{"formula": "Zn2Hg3Te5", "sg": "I-4m2", "xc": "TASK", "electron band mass [m₀]": 0.06}
{"formula": "GeIn4STe6", "sg": "P-3m1", "case": "-3% biaxial strain in the (0001) plane", "xc": "r²SCAN+rVV10", "mean atomic volume [Å^3/atom]": 28.5}
{"formula": "Mo₃Au", "sg": "Pm3̄n", "xc": "LAK", "ΔH_f [eV atom⁻¹]": 0.24}
{"formula": "LiRuPb₂O₆", "sg": "R3", "xc": "r2SCAN", "ΔH_f [eV atom⁻¹]": -1.32}
{"formula": "HfMnCoRh", "sg": "F4̄3m", "case": "uniaxially strained by +0.5% along [001]", "xc": "PBEsol", "net spin moment [μB per atom]": 1.22}
{"formula": "C₆H₁₂O₆Re₂S₂", "sg": "P1̄", "case": "at 4 GPa", "experiment": "C6H12O6Re2S2 (P-1) at ambient pressure: volume = 11.32 Å³/atom (173 K, diffraction)", "xc": "rVV10", "mean atomic volume [Å^3/atom]": 9.5}
{"formula": "Ti₃Pd₃GeSi₂", "sg": "Imm2", "xc": "SevenNet-0 (machine-learned potential)", "ΔH_f [eV atom⁻¹]": -0.67}
{"formula": "SrSO", "sg": "Imm2", "xc": "RPA@r²SCAN", "ΔH_f [eV atom⁻¹]": -1.99}